- trigonal Mg3Sb2, biaxial ε_∥ = -3%, (0001) plane: r2SCAN mean atomic volume 25 Å³ per atom; vs experiment: unstrained Mg3Sb2 (P-3m1): volume 26.18 Å³/atom (diffraction)
- NiAs2 in Pa-3, on the lattice of PtAs2: PBEsol average nearest-neighbor distance ⟨d_NN⟩ 2.488 Å, average Ni-site bond length (6 nearest neighbors) 2.488 Å
- CoRu3Al4 in Im-3m: PBEsol v_L (polycrystal) 6.896 km/s, shear sound speed (polycrystalline) 3.848 km/s, elastic-constant Debye temperature T_D 545.6 K
- zinc-blende AlP in F-43m: PBE computed band gap E_g 1.6 eV; vs experiment: band gap 2.45 eV (300 K, indirect)
- rock-salt LaP, P = 2 GPa: WC+SOC N(E) within ~0.2 eV of E_F 0.126 states/eV per atom
- KLiSe in P4/nmm: PBEsol (remark: without LO-TO splitting) highest phonon wavenumber at q = 0 (without LO–TO splitting) 375 cm⁻¹
- CaSi2 in I4/mmm: r2SCAN mean atomic volume 24 Å³ per atom; vs experiment: CaSi2 (P-3m1): volume 22.25 Å³/atom (diffraction)
- hcp Ru, P = 4.5 GPa: LDA elastic-constant Debye temperature T_D 591.8 K; vs experiment: Ru (hexagonal, P63/mmc) at ambient pressure: Debye temperature 600 K